Computed values

HSE06 run on monoclinic Mg3Pb4Se7 (C2/m) finished: formation energy = -0.88 eV per atom
mBEEF run on monoclinic As5In6N (Cm), Sn-for-As substitution (site 2 of 3), 1 of 15 replaced (remark: doubtful) finished: net spin moment of the cell = 0.209 μB, largest spin moment on one atom = 0.042 μB
HISS+SOC run on IrF3 (R-3c), (11-20) surface, 4.9 Å film finished: computed smallest direct gap = 3.355 eV
r²SCAN run on tetragonal AuFePt2 (P4/mmm), (110)-oriented surface, 3.9 Å slab finished: surface energy = 1.79 J/m²
optPBE-vdW run on wolframite-type NbO4Sc, vanadium-for-Sc substitution, 1 of 4 replaced (remark: doubtful) finished: computed widest gap near the Fermi level = 2.156 eV [expt.: undoped NbO4Sc (monoclinic wolframite-type, P2/c): band gap 4.8 eV (powder, UV-vis diffuse reflectance)]
PBEsol run on tetragonal GeMg3Pt12 (P4/mmm), neutral Pt vacancy (site 3 of 5), pure-element reservoirs, 32-atom supercell finished: formation energy = 1.95 eV
rVV10 run on rhombohedral CrSe8V3 (R-3m), nanosheet, 1-layer slab finished: work function = 5.28 eV
r²SCAN run on Fe2Co4CGe2 (I4/mmm), (101) surface, 4.1 Å film (remark: doubtful: it includes the strain energy of another functional's geometry) finished: surface energy = 1.14 J/m²